Calculated properties

Task: estimate the DFT-r2SCAN result for SbInO₃ (Pnma, orthorhombic) ([010]–[001] shear strain: +3.6%).
Answer: energy relative to the unstrained structure 4.444 meV per atom and τ_shear 2.928 GPa

Q: What does optB88-vdW give for alpha-PbO2-type SnO2 (Pbcn) (-4.5% biaxial strain in the (100) plane)?
A: The hole effective mass (harmonic mean over directions) is 1.161 m_0.

Task: estimate the DFT-r2SCAN result for Sc₄RuPd₂Zn (R3̄m, rhombohedral).
Answer: cell volume per atom 17.6 Å³/atom

Q: What does DFT-r2SCAN give for Pd4Ag5 (Immm)?
A: The length of lattice vector a is 2.855 Å, the lattice parameter b is 8.536 Å, the cell length c is 11.90 Å, the density is 11.05 g/cm3, the ⟨dNN⟩ is 2.805 Å and the smallest first-neighbour distance of silver is 2.796 Å.

Q: What does DFT-r2SCAN give for Ag₂Sb₂SeS₅ (Cm, monoclinic) (P = 6 GPa)?
A: The length of lattice vector a is 14.03 Å, the lattice parameter b is 3.881 Å, the cell length c is 8.004 Å, the density is 5.475 g/cm3, the ⟨dNN⟩ is 2.480 Å and the smallest first-neighbour distance of silver is 2.501 Å.

Q: What does r²SCAN+rVV10 give for C7H9NO2S (P1) (remark: doubtful)?
A: The hole effective mass (harmonic mean over directions) is 4.160 m_0.

Task: estimate the rMGGAC result for K₂CdGeO₄ (I4̄, tetragonal).
Answer: theoretical minimum direct band gap 3.408 eV

Task: estimate the DFT-r2SCAN result for Mn2PtPdNi2 (P4/mmm) (at 6 GPa).
Answer: magnetization M 1.66 μB per atom

Q: What does DFT-r2SCAN give for fluorite-type PtAl₂?
A: The formation energy per atom is -0.98 eV per atom.
As measured, PtAl2 (Fm-3m) has a formation enthalpy of -252 kJ/mol, or -0.8706 eV/atom (quoted from the de Boer and Pretorius compilations).

Q: What does vdW-DF-cx give for Sc5Ga3N8 (C222)?
A: The theoretical minimum direct band gap is 1.056 eV.

Q: What does rev-vdW-DF2 give for Cu₂Se₃ (Cmcm, orthorhombic) (+0.8% biaxial strain parallel to (010))?
A: The average DOS within approximately ±0.2 eV of the Fermi level is 0.481 states/eV per atom, the energy relative to the unstrained structure is 0.272 meV per atom and the average in-plane stress (tensile positive) is 0.476 GPa.

Q: What does r²SCAN+D3(BJ) give for C₂₈H₂₆Sn₂ (P1̄, triclinic)?
A: The formation energy per atom is 0.04 eV per atom.

Q: What does DFT-HSE06 give for ZnSnO₃ (R3̄c, rhombohedral)?
A: The formation energy per atom is -1.60 eV per atom.

Q: What does SevenNet-0 (machine-learned potential) give for Ti2CoCuAl4 (R-3m)?
A: The formation energy per atom is -0.26 eV per atom.

Q: What does DFT-PBEsol give for AgBiS2 (R-3m)?
A: The theoretical minimum direct band gap is 1.101 eV.

Task: estimate the r²SCAN+D3(BJ) result for C20H19NO4 (P-1) (-3.6% biaxial strain in the (010) plane, other dimensions held) (remark: doubtful).
Answer: hole effective mass (harmonic mean over directions) 3.412 m_0

Task: estimate the DFT-PBEsol result for Sc₂Ni₆B (Fm3̄m, cubic).
Answer: cell volume per atom 11.6 Å³/atom

Q: What does DFT-r2SCAN give for Ti2Bi (I4/mmm) (at 4 GPa)?
A: The volume change is -4.298 %.

Task: estimate the vdW-DF2 result for Cu₃AsSeS₃ (Aem2, orthorhombic) (remark: doubtful: it includes the strain energy of another functional's geometry).
Answer: total energy with respect to the Cm-ordered phase 0.500 meV per atom

Task: estimate the DFT-PBEsol result for Li2SiO3 (Cmc21).
Answer: min. optical phonon freq. at Γ (imag. as negative) 202.4 cm-1, one-third of the trace of the high-frequency dielectric tensor 2.722 and n_avg (long-wavelength limit, mean over directions) 1.650
As measured, it has a refractive index of 1.591 (at 589 nm, middle principal value).

Q: What does HSE06+D3 give for C6Cl6 (P21/c) (remark: doubtful)?
A: The electron effective mass m* is 3.74 m_0.

Q: What does PBEsol+D3 give for KLiMg₃O₄ (Cm, monoclinic)?
A: The electron effective mass m* is 0.38 m_0.

Q: What does AM05 give for Y₃BiO₆ (R3̄, rhombohedral)?
A: The theoretical band gap is 2.88 eV.

Q: What does DFT-HSE06 give for Rb₂TiWN₄ (I4̄, tetragonal) (remark: doubtful: the cell is unstable against strain in DFT)?
A: The bulk elastic modulus is 57 GPa.

Q: What does r²SCAN+D3(BJ) give for As₂Te₃ (Pnma, orthorhombic)?
A: The density is 5.766 g/cm3, the ⟨dNN⟩ is 2.704 Å, the length of lattice vector a is 14.21 Å, the lattice parameter b is 3.986 Å, the cell length c is 10.83 Å and the average distance from the Te site to the atoms in its nearest-neighbour shell is 2.742 Å.
As measured, As2Te3 (monoclinic, C2/m) has a density of 6 g/cm³ (single crystal, 293 K).

Task: estimate the Stillinger-Weber (force field) result for Hg6S2Se3Te (Pm) (remark: without LO-TO splitting).
Answer: maximum zone-center phonon frequency (no LO-TO splitting) 333 cm-1

Task: estimate the HSE06+D3(BJ) result for VSn₃S₇Se (P3m1, trigonal) (biaxially strained by -3% in the (0001) plane, cell otherwise fixed).
Answer: magnetization M 0.09 μB per atom

Q: What does DFT-PBEsol give for Sr3GeO (Pnma) (+1.2% uniaxial strain along [010])?
A: The cell volume per atom is 25.4 Å³/atom.
When unstrained Sr3GeO (Pnma) is measured, the volume is 25.73 Å³/atom (diffraction).

Q: What does DFT-PBEsol give for MnCoZn₂ (I4/mmm, tetragonal)?
A: The single-crystal elastic constant C12 is 151.5 GPa, the single-crystal elastic constant C13 is 120.6 GPa, the single-crystal elastic constant C33 is 173.3 GPa, the single-crystal elastic constant C44 is 105.6 GPa, the largest single-site spin moment (m_max) is 3.216 μB and the μ_orb of the most magnetic element is 0.015 μB.

Q: What does OFR2 give for Sc3In3WO12 (R3)?
A: The hole effective mass (harmonic mean over directions) is 2.004 m_0.

Task: estimate the DFT-PBEsol result for Co₂Ni₃Pd₃ (P2/m, monoclinic) (uniaxially strained by +2% along [010]).
Answer: magnetization M 0.82 μB per atom

Task: estimate the r²SCAN+rVV10 result for PbBi2S4 (R-3m) (-3% biaxial strain in the (0001) plane, other dimensions held).
Answer: theoretical band gap 0.98 eV